Computed values

Calculations on a (001)-oriented CdHf surface in P4/mmm with r2SCAN meta-GGA yield a r²SCAN adsorption energy of O of 0.16 eV.
Calculations on a neutral nitrogen monovacancy (V_N) in Ti₄ScN₆ in Cmcm (N-rich) with r2SCAN meta-GGA yield a formation enthalpy of 2.79 eV.
Calculations on Ca2Lu2O5 in R-3m with HSE06 hybrid DFT yield an E_f of -3.25 eV atom⁻¹.
Calculations on AlLiCs₂As₂ in Ibam with r2SCAN+rVV10 yield an E_f of -0.80 eV atom⁻¹.
With r2SCAN0, we obtain for Li2HfNb6O11 in P-3m1 a mean atomic volume of 12.0 Å³ per atom.
Calculations on Ir₂LaO₆ in P3̄1m with r2SCAN meta-GGA yield a net magnetization of 0.00 μ_B/atom.
With a hydrogen-like model (on r2SCAN+rVV10's band mass), we obtain for hydrogen at an interstitial site (Hᵢ) in HgCu₂GeTeSe₃ in Cm (remark: a hydrogen-like estimate) a deepest defect energy level (above the VBM or below the CBM, whichever is closer) of 0.00 eV and an EC − ED of 0.00 eV.
Calculations on Cs2Sc6S9 in P-31m with r2SCAN meta-GGA yield a mean atomic volume of 24.1 Å³ per atom.
Calculations on spinel Ni₂LiO₄ with r2SCAN meta-GGA yield a volumetric mass density of 4.87 g/cc, an E_compound − E_competing phases of 20 meV atom⁻¹, a crystal binding energy relative to isolated atoms of 4.50 eV atom⁻¹ and an electronic density of states at the Fermi level N(EF) of 0.47 per eV per atom.
With r2SCAN meta-GGA, we obtain for Pd₅YAs in P4/mmm a B0 of 145 GPa.
Calculations on Sn₂Rb₂O₃ in I2₁3 with r2SCAN+rVV10 yield a net magnetization of 0.00 μ_B/atom.
Calculations on Ir₃Ag₂Te₉ in Cmcm with r2SCAN meta-GGA yield a net magnetization of 0.00 μ_B/atom.
With r2SCAN+U, we obtain for NiNb2O6 in P42/mnm a maximum local moment m_max of 1.70 Bohr magnetons, a magnetization of 0.00 T and a min(E_non-FM) − EFM of -4 meV per magnetic atom.
With r2SCAN+U, we obtain for a (001)-oriented Cu₃KO₄ surface in P4/mmm an ionization potential (IP) of 4.01 eV.
Calculations on Cd17Al2Si6O32 in P-1 with HISS yield a HISS-predicted energy gap of 3.83 eV and a calculated excess of the smallest direct bandgap over the fundamental bandgap at the HISS level of 0.00 eV.
In the lab, ZnGeN2 (Pna21) shows a volume of 11.40 Å³/atom (diffraction). Calculations on zinc germanium dinitride (ZnGeN₂) in P4̄m2 with r2SCANh yield a mean atomic volume of 11.2 Å³ per atom.
As measured, CdGa2Se4 (I-4) has a band gap of 2.43 eV (single crystal, photoelectric measurements). With HSE06 hybrid DFT, we obtain for CdGa2Se4 in Pc a calculated band gap of 2.42 eV.
Calculations on Sn₈Ru₁₆Ta₆Ti₂Sr₄K in I4mm with r2SCAN+rVV10 yield a volumetric mass density of 9.21 g/cc, an E_compound − E_competing phases of 54 meV atom⁻¹, a crystal binding energy relative to isolated atoms of 5.97 eV atom⁻¹ and an electronic density of states at the Fermi level N(EF) of 0.34 per eV per atom.
Calculations on GaCoNd in Pnma with r2SCAN meta-GGA yield a mean atomic volume of 19.4 Å³ per atom.
Calculations on MoSc₂C₂Cl in P3̄m1 with r2SCAN meta-GGA yield a volumetric mass density of 4.99 g/cc, a crystal binding energy relative to isolated atoms of 6.01 eV atom⁻¹ and an electronic density of states at the Fermi level N(EF) of 0.285 per eV per atom.
Calculations on a (100)-oriented RuSbI surface in P2₁3 with r2SCAN+rVV10 yield a surface energy γ of 1.05 J/m^2.
Calculations on Pd₂Mn₄Ge₃ in Amm2 with r2SCAN meta-GGA yield a mean atomic volume of 15.5 Å³ per atom.
With r2SCAN meta-GGA, we obtain for NaAsS₂ in C2/c a rigidity modulus of 16 GPa and a Young's modulus of elasticity of 39 GPa.
Calculations on Ta8CuAu3 in Pmmm (compare: mixture) with RPBE yield an Eg (RPBE) of 0.00 eV.